Calculated properties

At the SevenNet-0 (machine-learned potential) level, ZrCu2Ga in Fm-3m shows a V/N of 15.3 Å³/atom.
At the PET-OMat-S (machine-learned potential) level, Sc2InGaN4 in R3m, #160 shows a V/N of 11.5 Å³/atom.
According to GGA-PBEsol, K4H2ClBr in P2/m, #10 (at 2 GPa) has a V/N of 24.8 Å³/atom.
According to SevenNet-l3i5 (machine-learned potential), CsTlIn2I4 in P2/m (-0.5% uniaxial strain along [010]) has a V/N of 47.9 Å³/atom.
According to r2SCAN+D3(BJ), BiRhI6 in C2 has a V/N of 38.8 Å³/atom.
According to AM05, NaTl2NbSe4 in I-42m, #121 has a V/N of 29.0 Å³/atom.
At the r²SCAN level, Ga2Se2Te in Immm, #71 shows a V/N of 25.0 Å³/atom. Measurements on Ga2Se2Te (I41md) find a volume of 28.26 Å³/atom (diffraction).
At the r²SCAN level, Ti2W in P-3m1, #164 shows a V/N of 16.3 Å³/atom.
At the LDA level, ZrTiS4 in P-1 shows a V/N of 18.1 Å³/atom.
At the HSE level, MgCdSSe in P3m1, #156 shows a V/N of 25.8 Å³/atom.
According to GGA-PBEsol, SrEuPt2Ge6 in Amm2, #38 has a V/N of 19.9 Å³/atom.
According to HSE, Zr8Fe3Ni in P422, #89 has a V/N of 18.6 Å³/atom.